First-principles data

We ran GFN1-xTB (tight binding) on the point defect V_C[0] (site 1 of 2) in GeSiC (Cm, monoclinic) (36 atoms per supercell) and found that its average DOS within approximately ±0.4 eV of the Fermi level is 0.134 states/eV per atom.
We ran LDA on Zr6Ru2LiZn3 (I4mm, tetragonal) (remark: doubtful: it includes the strain energy of another functional's geometry) and found that its energy of mixing ΔE_mix (reference states: Zr3RuZn2 and Zr3RuLi2, both in space group P4/mmm) is -25.14 meV/atom.
When ordered Hf0.2Zr0.8N (I4/mmm, tetragonal) is calculated with PBEsol, the average DOS within approximately ±0.4 eV of the Fermi level is 0.316 states/eV per atom.
When Mn3V9Si4 (Pm-3m, cubic) is calculated with MACE-MPA-0 (machine-learned potential), the Debye temperature derived from elastic moduli is 332.1 K.
When the (110) facet of Mg3VRh4 (P4/mmm, tetragonal) (10.8 Å slab) is calculated with r2SCAN, the specific surface energy is 1.78 J/m2.
We ran PBEsol on the point defect V_Fe[0] (next to 1 Co, 4 Fe and 3 Ni) in Fe6CoNi (R-3m, rhombohedral) (32 atoms per supercell) and found that its average DOS within approximately ±0.4 eV of the Fermi level is 0.915 states/eV per atom, its degree of spin polarisation around EF is -22.71 %, its total magnetic moment per cell is 67.44 Bohr magnetons and its maximum site-projected spin moment is 2.647 Bohr magnetons.
When the point defect Cr_Zr in reidite (ZrSiO4) (1 of 8 replaced) is calculated with PBEsol, the calculated widest band gap in the vicinity of the Fermi level is 1.171 eV and the calculated energy gap between occupied and unoccupied states is 0.117 eV. In the lab, undoped ZrSiO4 (I41/amd) shows a band gap of 7.1 eV (estimate from synchrotron-excited luminescence spectra).
When the (100) facet of RbNbAsO5Cl (P4/nmm, tetragonal) (10.0 Å slab) is calculated with r²SCAN+D3(BJ)-ATM, the electron affinity χ is 4.23 eV.
When a neutral O vacancy (site 3 of 3) in Ga2O3 (R3m) (35-atom cell) is calculated with GW (G₀W₀@r²SCAN), the calculated energy gap between occupied and unoccupied states is 2.077 eV.
We ran HSE06 on the (101) surface of W3RuIr2 (P4/mmm) (5.4 Å film) and found that its average DOS within approximately ±0.2 eV of the Fermi level is 0.584 states/eV per atom.
When a sheet of FeNiTe (P-3m1) (2 layers) is calculated with rVV10, the cleaving energy is 0.53 J/m2.
We ran HSE06 on the (010) facet of NbRu4CuAl4 (Amm2, orthorhombic) (8.4 Å slab) and found that its work function Φ is 4.74 eV.
When CsRb2Ag3BiSb (R3m, rhombohedral) is calculated with PBEsol+D3, the heat of formation is -0.27 eV per atom.
We ran HSE06 on the (010) facet of Co2V2O7 (C2/m, monoclinic) (8.5 Å slab) and found that its magnetic moment is 0.55 Bohr magnetons per atom.
We ran PBEsol+DMFT on Cu8Al15NiO32 (R-3m, rhombohedral) and found that its largest local d moment surviving at long times in the paramagnet is 0.978 Bohr magnetons and its largest instantaneous d-shell magnetic moment is 1.360 Bohr magnetons.
We ran PBEsol+DMFT on the point defect Vac_Te[0] (site 2 of 4) in Mo2VReTe8 (Imm2, orthorhombic) (24 atoms per supercell) and found that its largest local d moment surviving at long times in the paramagnet is 0.947 Bohr magnetons and its largest instantaneous d-shell magnetic moment is 2.006 Bohr magnetons.
When In substituting for Si (site 4 of 7) in MoSi7C8 (P3m1) (14.3% In) is calculated with LDA, the average DOS within approximately ±0.4 eV of the Fermi level is 0.168 states/eV per atom.
When the (110) facet of Ti2MoMn3 (P4/mmm, tetragonal) (6.2 Å slab) is calculated with PBEsol, the magnetic moment is 0.46 Bohr magnetons per atom.
When a (001) film of KHgSe (approximately 7 Å thick, indexed in the ordered unit cell, with Tl on the outermost K sites) is calculated with LDA, the electron affinity χ is 4.11 eV.
When Zn4CuAg3 (R-3m, rhombohedral) is calculated with SevenNet-0 (machine-learned potential), the bulk modulus is 88 GPa.
We ran LDA on Pd3Cu4 (Fmmm, orthorhombic) and found that its average DOS within approximately ±0.4 eV of the Fermi level is 0.578 states/eV per atom.
When the (001) facet of YAu3 (Pmmn, orthorhombic) (5.1 Å slab) is calculated with r2SCAN (remark: doubtful), the work function Φ is 4.22 eV.
We ran HSE06 on the (110) facet of Heusler Rh2CuSn (4.3 Å slab) and found that its average DOS within approximately ±0.2 eV of the Fermi level is 0.488 states/eV per atom.
When Rh4Pt5 (I4/mmm, tetragonal) is calculated with PET-OMAD-S (machine-learned potential), the heat of formation is -0.03 eV per atom.
We ran N12 on Ti6CON (P42nm, tetragonal) and found that its average DOS within approximately ±0.4 eV of the Fermi level is 0.541 states/eV per atom.
We ran HSE06 on the point defect Al_Ga in SrIn6Ga2 (P4/mmm, tetragonal) (1 of 8 replaced) and found that its ΔE_sub is 0.31 eV.
When Mg2NiSi (P63/mmc) is calculated with r2SCAN, the average DOS within approximately ±0.4 eV of the Fermi level is 0.285 states/eV per atom.
When the point defect Cu_Pt (site 2 of 4) in Hf2Pt9Zn (P4/mmm, tetragonal) (1 of 18 replaced) is calculated with r²SCAN+SOC, the average DOS within approximately ±0.4 eV of the Fermi level is 0.413 states/eV per atom.
When ordered Sc0.25In0.5Al0.25N (Pm, monoclinic) is calculated with PBEsol, the cell length a is 5.461 Å, the b is 3.406 Å, the length of lattice vector c is 5.929 Å, the calculated density is 5.384 g/cm³, the nearest-neighbor distance averaged over all atoms is 2.006 Å and the lattice parameter β (conventional cell) is 90.12 degrees.
We ran optPBE-vdW on the (101) facet of TiNi2Si3 (I4/mmm, tetragonal) (11.0 Å slab) and found that its work function Φ is 4.63 eV.
We ran HSE06 on a (110) film of FePd2Zn (about 8 Å thick, with Ag for the outermost Zn) and found that its average DOS within approximately ±0.2 eV of the Fermi level is 0.260 states/eV per atom and its maximum site-projected spin moment is 3.492 Bohr magnetons.
We ran HSE06 on Y2Si3Ge3 (C2/m) and found that its heat of formation is -0.41 eV per atom.